We ran GW (G0W0@PBE) on cubic PbTiO3 (Pm-3m) (on the lattice of BaTiO3) and found that its computed smallest direct gap is 2.815 eV.

When Ni4GeSi3 (Amm2) (-0.75% biaxial strain in the (001) plane) is calculated with MACE-MPA-0 (machine-learned potential), the energy relative to the unstrained cell is 1.152 meV/atom and the mean in-plane stress, positive in tension is -2.083 GPa.

We ran PBEsol on KBiF4 (R-3m) (remark: doubtful) and found that its hole mass (harmonic mean over directions) is 4.566 m_e.

When Al3Ti2N3O4 (I-4m2) is calculated with LDA, the energy of formation is -1.71 eV per atom.

When CuBO₂ (P2₁/c) is calculated with PBEsol, the density is 3.978 g/cm³, the mean distance to the nearest neighbour is 1.490 Å, the lattice constant a is 6.476 Å, the lattice constant b is 4.569 Å, the lattice constant c is 6.202 Å and the β of the conventional cell is 104.6 °.

We ran BKS (force field) on quartz (SiO₂) (P3₁21) (-2% (0001) biaxial strain) and found that its lowest optical phonon at the zone centre (negative if imaginary) is 179.4 cm⁻¹.

When CaLa2TiO6 (P21/c) (-0.75% uniaxial strain along [010]) is calculated with PBEsol, the energy relative to the unstrained cell is 0.370 meV/atom and the uniaxial stress, positive in tension is -1.115 GPa.

We ran PBEsol on bct In and found that its volume is 25.6 Å³ per atom. In the lab, it shows a volume of 26.14 Å³/atom (diffraction).

We ran optB88-vdW on MoWS₄ (Pmma) (P = 1 GPa) and found that its mean electron mass is 0.59 electron masses.

We ran rev-vdW-DF2 on Ga₂TeSe (P3m1) and found that its shear modulus (Hill average) is 17.29 GPa, its Young's modulus (Hill average) is 42.71 GPa, its elastic constant C11 is 77.74 GPa, its elastic constant C12 is 20.46 GPa and its elastic constant C13 is 10.69 GPa.

We ran PBEsol on ZnMg₃O₄ (Pm3̄m) and found that its density is 4.439 g/cm³, its mean distance to the nearest neighbour is 2.115 Å, its lattice constant a is 4.230 Å and its mean distance from the Zn site to its 6 nearest neighbours is 2.115 Å.

We ran PBEsol on NbTiGe₂Si₂ (C2) ([100] axis strained by +1%, remaining dimensions unchanged) and found that its mean distance to the nearest neighbour is 2.581 Å, its shortest distance from Ge to its first shell of neighbours is 2.567 Å and its longest distance from Ge to its first shell of neighbours is 3.291 Å.

When GaZn₂Mn₃ (P4/mmm) is calculated with PBE, the density is 7.495 g/cm³, the mean distance to the nearest neighbour is 2.639 Å, the lattice constant a is 2.738 Å, the lattice constant c is 10.79 Å and the mean distance from the Ga site to its 12 nearest neighbours is 2.666 Å.

We ran Buckingham (force field) on columbite TiO₂ ([010] axis strained by +2%, remaining dimensions unchanged) and found that its energy relative to the unstrained cell is 4.290 meV/atom and its uniaxial stress, positive in tension is 6.729 GPa.

When an atomically thin sheet of SnZnBr₆ (+1% in-plane biaxial strain) is calculated with PW91, the electron affinity is 5.24 eV.

When V₄CP₂ (P6̄2m) is calculated with PBEsol, the energy of formation is -0.88 eV per atom.

When NiCoFe (P3m1) is calculated with PET-OMat-S (machine-learned potential), the shear modulus (Hill average) is 56.34 GPa, the Young's modulus (Hill average) is 152.0 GPa, the elastic constant C11 is 289.0 GPa, the elastic constant C12 is 138.8 GPa, the elastic constant C13 is 84.52 GPa and the elastic constant C33 is 316.1 GPa. As measured, NiCoFe (alloy, Fm-3m) has a shear modulus of 65 GPa (isotropic average from single-crystal sound velocities). As measured, NiCoFe (fcc, Fm-3m) has a Young's modulus of 162.3 GPa (tensile test).

When NiHfF6 (Fm-3m) is calculated with PBEsol, the net moment is 0.25 μB per atom.

We ran HSEsol on TiSiO₄ (Imm2) and found that its computed smallest direct gap is 5.601 eV.

We ran GFN1-xTB (tight binding) on SiGe (Pmma) ([001] axis strained by -2.4%, remaining dimensions unchanged) and found that its lowest optical phonon at the zone centre (negative if imaginary) is 71.47 cm⁻¹.

We ran r²SCAN on TaZrCN (P4/mmm) (remark: without LO-TO splitting) and found that its top optical phonon is 595 cm⁻¹.

When Mn3O4 (Fdd2) (-1.6% uniaxial strain along [001]) is calculated with PBEsol, the computed smallest direct gap is 0.720 eV.

When CuPt-type GaInP₂ (P = 0.5 GPa) is calculated with MACE-MPA-0 (machine-learned potential), the lowest optical phonon at the zone centre (negative if imaginary) is 67.40 cm⁻¹.

We ran PBEsol on In₂AgLiSe₄ (I4̄) and found that its bulk modulus is 41 GPa.

We ran LDA on AsB₃O₆ (C2) (+1% uniaxial deformation along [001]) and found that its volume is 10.4 Å³ per atom.

We ran PBEsol on AlIn₄P₅ (R3m) (+2% uniaxial deformation along [0001]) and found that its lattice constant a is 4.080 Å, its lattice constant c is 51.23 Å, its density is 4.324 g/cm³, its mean distance to the nearest neighbour is 2.495 Å, its shortest distance from P to its first shell of neighbours is 2.382 Å and its longest distance from P to its first shell of neighbours is 2.583 Å.

We ran r²SCAN on FeBiO₃ (R3c) and found that its density of states within about 0.2 eV of the Fermi level is 0.381 states/eV per atom, its spin polarisation near the Fermi level is -45.55 % and its largest spin moment on one atom is 3.407 μB. As measured, FeBiO3 (R3c) has an ordered moment of 3.75 μB (R3c, for Fe).

We ran PBE0 on FeBi₂LaO₆ (R3) (P = 10 GPa) and found that its largest spin moment on one atom is 4.176 μB.

We ran AM05 on Ti₄CN₃ (Cmmm) (-1% (100) biaxial strain) and found that its volume is 9.4 Å³ per atom.

When AgIr₈La₃ (R3m) (+0.75% (0001) biaxial strain) is calculated with PBE, the density of states within about 0.4 eV of the Fermi level is 0.765 states/eV per atom.

We ran LDA on β-SiBr₄ ((100) in-plane biaxial strain of +1.5%, no out-of-plane cell relaxation) and found that its mean electron mass is 0.81 electron masses.

We ran PBEsol on CrTi₂Zr₂N₅ (Immm) and found that its density of states within about 0.2 eV of the Fermi level is 0.394 states/eV per atom, its spin polarisation near the Fermi level is 4.54 % and its largest spin moment on one atom is 2.484 μB.